First-principles data

| formula | space group | case | functional | remark | energy of formation [eV/atom] | experiment |
|---|---|---|---|---|---|---|
| nickel(II) titanate | No. 155 | R32 order with 88% unlike pairs | vdW-DF2 | not the ground state; doubtful: it includes the strain energy of another functional's geometry | -2.4 | NiTiO3 (R-3): formation enthalpy -1202 kJ/mol (298 K, Kubaschewski's thermochemical tables) |
| paramelaconite (Cu4O3) | - | - | hybrid DFT (HSE06) | doubtful: it includes the strain energy of another functional's geometry | -0.6 | - |